First-principles data

According to DFT (r2SCAN), La2Ge2VN5 (Cmc21) has a volume of 17 Å³/atom.
According to r²SCAN+rVV10, NbLaS4 (C2/c, no. 15) has a volume of 23 Å³/atom.
At the DFT (r2SCAN) level, MoSr2OS3 (Pca21, no. 29) shows a volume of 21 Å³/atom.
At the DFT (r2SCAN) level, HfZn3O5 (P21/c, no. 14) shows a volume of 12 Å³/atom.
At the DFT (PBEsol) level, Al6Co7 (I4/mmm, no. 139) shows a volume of 11 Å³/atom.
According to DFT (r2SCAN), ScYF6 (R-3m, no. 166) has a volume of 12 Å³/atom.
At the SCAN level, NbCu2SbO6 (C2/m, no. 12) shows a volume of 14 Å³/atom.
At the DFT (r2SCAN) level, Ir2Ca (P63/mmc, no. 194) shows a volume of 18 Å³/atom.
According to DFT (r2SCAN), sodium niobate (NaNbO3) (P-1, no. 2) has a volume of 16 Å³/atom. Experiment gives NaNbO3 (Pbcm) a volume of 11.88 Å³/atom (diffraction).
According to r²SCAN+rVV10, TiNiTe4 (P-3m1, no. 164) has a volume of 25 Å³/atom.
According to DFT (r2SCAN), Ca4P2Te (Pnma) has a volume of 28 Å³/atom.
According to DFT (r2SCAN), Ti4Fe4La8GeAsP2N12 (Pm, no. 6) has a volume of 16 Å³/atom.
According to r²SCAN+U, Fe5LiO4F8 (Cmmm, no. 65) has a volume of 11 Å³/atom.
At the DFT (r2SCAN) level, Cr5B2As (I4/mcm) shows a volume of 11 Å³/atom.
According to hybrid DFT (HSE06), Ti2CuLa2O8 (Pc, no. 7) has a volume of 13 Å³/atom.
According to r²SCAN+rVV10, Be2ZnS3 (P21, no. 4) has a volume of 16 Å³/atom.